Simulation summary

HSE predicts that ilmenite-type SnMnO3 (01-12) (top layer O, then O and Mn, from the bulk band edges) has an electron affinity of 3.60 eV.
r²SCAN+rVV10 predicts that BeSb2F12 [P1] has a calculated layer band gap of 5.68 eV, a calculated layer least direct gap of 5.78 eV and a calculated layer band gap with spin-orbit coupling of 5.69 eV.
HSE gives a tin–vacancy defect pair (Sn_Ga–v_Ga) in beta-Ga2O3 (remark: Sn_Ga–v_Ga(+2) can rearrange into a lower defect; the host may rearrange around Sn_Ga–v_Ga(+2); Sn_Ga–v_Ga can rearrange into a lower defect; v_Ga(+1) can rearrange into a lower defect; the host may rearrange around v_Ga(+1); v_Ga can rearrange into a lower defect) a binding energy (positive if they attract) (Sn_Ga(+1) + v_Ga(+1) → Sn_Ga–v_Ga(+2)) of 0.33 eV.
As measured, AgYbSi (P-62m) has a volume of 19.04 Å³/atom (diffraction). r²SCAN gives AgYbSi [P-62m, no. 189] a volume of 19.8 Å³/atom.
r²SCAN gives an isolated Ta impurity in ordered TiGe0.25Si1.75 [P-1, no. 2] (remark: it replaces Ti) a heat of solution at saturation of 0.52 eV and a change of volume of 1.5 Å³ per solute atom.
r²SCAN with HSE06 band edges gives tin at the carbon position in 4H-SiC (Wyckoff site 2b, x = 1/3, y = 2/3, z = 0.44) a unpaired electrons (charge +1) of 1 and a unpaired electrons (charge 0) of 0.00.
r²SCAN predicts that the (100) surface of BaCaSn [Pnma] (ending in Ba over Ca) has a surface energy of 0.57 J/m2.
HSE gives ordered Mg0.5Hg0.5SnAs2 (110) [I-4, no. 82] (top layer HgSnAs2, then MgSnAs2, from the bulk band edges) an ionization energy of 5.36 eV.